Computed values

We ran GW (G0W0 from r2SCAN) on RbKP6 (P4/nbm) and found that its computed E<sub>g</sub> is 2.8 eV.

When MoW<sub>2</sub>Se<sub>4</sub>Te<sub>2</sub> (P3m1) (+0.75% biaxial strain parallel to (0001)) is calculated with HSE06+D3, the computed lowest direct band-gap energy E<sub>dir</sub> is 1.284 eV, the hole effective mass m<sub>h</sub>* harmonically averaged over directions is 0.806 mₑ, the E<sub>strain</sub> is 1.577 meV atom⁻¹ and the ⟨σ<sub>∥</sub>⟩ (tension positive) is 1.576 GPa.

We ran optB86b-vdW on WO3 (P4/nmm) (+0.75% shear strain between [001] and [100]) and found that its E<sub>strain</sub> is 0.154 meV atom⁻¹ and its τ is 0.442 GPa.

We ran r2SCAN meta-GGA on AlPbZnZr (Pmmm) (-0.8% biaxial strain parallel to (001)) and found that its a is 4.148 Å, its b-axis lattice constant is 4.158 Å, its lattice constant c is 4.525 Å, its crystal density is 8.315 g/cm3, its average nearest-neighbor distance ⟨d<sub>NN</sub>⟩ is 2.937 Å and its shortest Pb–neighbor distance in the first coordination shell is 2.937 Å.

When CsCN (R3m) is calculated with r2SCAN meta-GGA, the effective mass of electrons is 0.71 mₑ.

We ran EAM (force field) on C14 TaCo2 (P63/mmc) (-1% biaxial strain in the (0001) plane) and found that its average volume per atom is 13 Å^3/atom. As measured, unstrained TaCo2 (Fd-3m) has a volume of 12.59 Å³/atom (diffraction).

When Sr2CuO2I (R-3m) (-0.8% biaxial strain in the (0001) plane) is calculated with HSE06 hybrid DFT, the computed E<sub>g</sub> is 4.1 eV.

When Al<sub>2</sub>In<sub>4</sub>Sb<sub>3</sub>As<sub>3</sub> (P-4m2) (-2.4% biaxial strain parallel to (001)) is calculated with r2SCAN meta-GGA, the relative change in the (001) interplanar spacing is 2.433 %.

We ran SevenNet-l3i5 (machine-learned potential) on Nb2CrMn (Fm-3m) and found that its v<sub>L</sub> (polycrystal) is 6.001 km s⁻¹, its v<sub>t</sub> (polycrystal) is 2.183 km s⁻¹ and its Debye temperature from elastic wave velocities is 301.1 K.

When Ta2RuGe2 (P4/mbm) is calculated with PET-OMat-S (machine-learned potential), the bulk elastic modulus is 188 GPa.

When Ni<sub>3</sub>PtBa<sub>2</sub> (R-3m) (+2% strain applied along the [0001] axis) is calculated with HSE06 hybrid DFT, the average volume per atom is 19 Å^3/atom.

We ran PBEsol+DMFT on Co<sub>6</sub>TaZrSc<sub>4</sub> (I4/mmm) and found that its largest paramagnetic-state d-shell local moment at long times is 0.410 μ_B, its largest instantaneous d-shell magnetic moment is 1.473 μ_B and its ratio of the quasiparticle effective mass to the band mass is 1.663.